Simulation summary

Within GW (G0W0@HSE06), rhombohedral Ga2Al2As3Sb in R3m (in the Ga2Al2P3Sb lattice) is found to have a calculated smallest direct gap of 1.647 eV.

Within r2SCAN+D3(BJ), trigonal Zn3SiS2F6 in P-3m1 is found to have a calculated smallest direct gap of 3.930 eV.

monoclinic PbGe3Si14C2 in Pm was studied in HSE12s, where its calculated smallest direct gap equals 0.253 eV.

wolframite InNbO4 was studied in GW (G0W0@HSE06), where its calculated smallest direct gap equals 5.356 eV and its median energy of the optical transitions equals 9.364 eV.

tetragonal Mg2Ti2Ir2InAl in P-4m2 ((001) plane strained biaxially by +1%) was studied in HSEsol, where its calculated smallest direct gap equals 1.561 eV and its median energy of the optical transitions equals 3.214 eV.

BeZn4Te5 in I-4 (on the lattice of BeCd4Te5) was studied in HSE06, where its calculated smallest direct gap equals 1.884 eV.

Within DD-PBE0, orthorhombic TlKS in Pnma is found to have a calculated smallest direct gap of 2.236 eV.

Within PBEsol, trigonal MgAs2O6 in P-31m is found to have a calculated smallest direct gap of 3.151 eV.

Within evGW0@r2SCAN, trigonal BaCaAg2As2 in P-3m1 (uniaxial [11-20] strain of +1.5%) is found to have a calculated smallest direct gap of 0.257 eV.

trigonal InSiO3 in P-31m was studied in mTASK, where its calculated smallest direct gap equals 3.722 eV.

Within mBJ, trigonal SiC in P3m1 (uniaxial [1-100] strain of +2%, laterally clamped) is found to have a calculated smallest direct gap of 3.790 eV. In experiments on unstrained SiC (cubic, F-43m), the smallest direct gap is 6.0 eV (300 K).

Within HSE06+D3(BJ), Zr2SSe3 in Pmm2 (remark: doubtful) is found to have a calculated smallest direct gap of 0.381 eV.

Within AM05, rhombohedral Sc2InSbO6 in R3 (in the Sc2BiSbO6 lattice) is found to have a calculated smallest direct gap of 2.039 eV.

Within PBEsol+D3(BJ), tetragonal BaSrCa2Te8 in P422 is found to have a calculated smallest direct gap of 0.850 eV.

tetragonal AgGeSeF in P4/nmm was studied in HSE06, where its calculated smallest direct gap equals 2.159 eV.

rhombohedral AgZnSeH in R-3m (in the NaZnSeH lattice) was studied in M06, where its calculated smallest direct gap equals 2.924 eV.

Ag3BrI2 in Imm2 was studied in HSEsol, where its calculated smallest direct gap equals 2.213 eV and its hole mass (harmonic mean over directions) equals 0.501 m_e.

rhombohedral Mg2GaAl3O8 in R3m ((10-10) plane strained biaxially by -1.2%) was studied in evGW0@r2SCAN, where its calculated smallest direct gap equals 7.047 eV.

enargite-type Cu3PSe4 was studied in HSE06, where its calculated smallest direct gap equals 1.131 eV. In the lab, Cu3PSe4 (Pmn21) shows a band gap of 1.35 eV (optical band gap).

orthorhombic Sr2Si in Pnma was studied in HSE06@PBE, where its calculated smallest direct gap equals 0.865 eV.

Within HSE06, monoclinic Cd2Al3GaS8 in C2 is found to have a calculated smallest direct gap of 3.845 eV and a hole mass (harmonic mean over directions) of 0.841 m_e.

Within DD-RSH-CAM, triclinic Ba2Cu2Cd2Te5 in P1 (under 1.5 GPa pressure) is found to have a calculated smallest direct gap of 1.985 eV.

Within HSE06, monoclinic CaAlCl5 in C2/c is found to have a calculated smallest direct gap of 5.366 eV.

Within mTASK, tetragonal Mg2SnSiAs4 in I-4 ((100) plane strained biaxially by +2%) is found to have a calculated smallest direct gap of 2.317 eV.